Computed values

MS0 gives ordered PtS1.25Te0.75 (space group Pm) (remark: doubtful: it includes the strain energy of another functional's geometry) a formation energy of -0.35 eV/atom.
In the lab, GaSe (phase not stated) shows a formation enthalpy of -38 kcal/mol (298 K). RPA@r2SCAN predicts that GaSe (gallium selenide) (space group F-43m) has a formation energy of -0.14 eV/atom.
RPA@r2SCAN predicts that BHf4O3 (space group Pm-3m) has a formation energy of -1.92 eV/atom.
GGA-PBEsol gives InAlAsSb (space group Pmc21) a formation energy of -0.16 eV/atom.
GGA-PBEsol predicts that AsCd2P3PbSn (space group P1) has a formation energy of 0.01 eV/atom.
SOGGA11 gives Hf2O8TaTi (space group C222) (remark: not the ground state; doubtful: it includes the strain energy of another functional's geometry) a formation energy of -2.93 eV/atom.
OFR2 gives AlRhZr (space group P-62m) a formation energy of -0.87 eV/atom.
SevenNet-l3i5 (machine-learned potential) predicts that Ag4AlGa3Se8 (space group C2) has a formation energy of -0.50 eV/atom.
GGA-PBEsol gives Y3Pd3Al2Cd (space group Amm2) a formation energy of -0.84 eV/atom.
DFT-LDA gives HfO2TiZr2 (space group P1) (remark: doubtful: it includes the strain energy of another functional's geometry) a formation energy of -2.05 eV/atom.
r²SCAN predicts that AuCuRb2Te2 (space group C2/m) has a formation energy of -0.75 eV/atom.
r2SCAN+D3(BJ) gives C14H10N4Se4 (space group P-1) a formation energy of 0.13 eV/atom.
SCAN gives Ru2WZn (space group Fm-3m) a formation energy of -0.19 eV/atom.
SCAN predicts that Sr3Ga3Ge2TaO14 (space group P321) (remark: doubtful: it includes the strain energy of another functional's geometry) has a formation energy of -2.63 eV/atom.
r²SCAN gives CrTaW5 (space group Fmm2) a formation energy of 0.06 eV/atom.
r2SCAN+SOC predicts that Au2La3Si4 (space group C2/m) has a formation energy of -0.94 eV/atom.
Experiment gives V2AlC (P63/mmc) a formation enthalpy of -188.3 kJ/mol (298 K, from measured equilibrium temperature). BLYP gives vanadium aluminum carbide MAX phase (remark: doubtful: it includes the strain energy of another functional's geometry) a formation energy of -0.54 eV/atom.
GGA-PBEsol gives Pd2RuSi5Ti (space group P3m1) a formation energy of -0.40 eV/atom.
GGA-PBEsol gives full-Heusler MnRu2Sb a formation energy of -0.07 eV/atom.
GGA-PBEsol gives Co3CuNi2 (space group P3m1) a formation energy of 0.04 eV/atom.
GGA-PBEsol gives La3N6Ni2 (space group I4/mmm) (remark: not the ground state; doubtful) a formation energy of -0.37 eV/atom.
HSE06+D3(BJ) gives C4H8N2S4 (space group C2/m) a formation energy of -0.04 eV/atom.
GGA-PBEsol predicts that GaGeTa2 (space group P63/mmc) has a formation energy of 0.06 eV/atom.
GGA-PBEsol predicts that CaLa2Mg3Ni4 (space group C222) has a formation energy of -0.13 eV/atom.
r2SCAN+rVV10 gives WSe3 (tungsten triselenide) (space group P-421m) (remark: doubtful: it includes the strain energy of another functional's geometry) a formation energy of 0.24 eV/atom.
MACE-MPA-0 (machine-learned potential) gives Cu2NiTi (space group P4/nmm) a formation energy of -0.17 eV/atom.
DFT-LDA predicts that SbN3 (space group R3) has a formation energy of 0.65 eV/atom.
MACE-MPA-0 (machine-learned potential) gives Cd6SeTe5 (space group P3m1) a formation energy of -0.51 eV/atom.
Experimentally, Ca2Nb2O7 (P21) has a formation enthalpy of -3346 kJ/mol (298.15 K). MACE-MPA-0 (machine-learned potential) predicts that monoclinic calcium pyroniobate has a formation energy of -3.02 eV/atom.
r²SCAN gives Co4CuTi5 (space group P4/mmm) (remark: doubtful: it includes the strain energy of another functional's geometry) a formation energy of -0.33 eV/atom.
BEEF-vdW predicts that GeLa2Lu2OSi (space group Cmmm) (remark: doubtful: it includes the strain energy of another functional's geometry) has a formation energy of -1.37 eV/atom.
HSE gives VRu3 (space group Pm-3m) (remark: doubtful: it includes the strain energy of another functional's geometry) a formation energy of -0.10 eV/atom.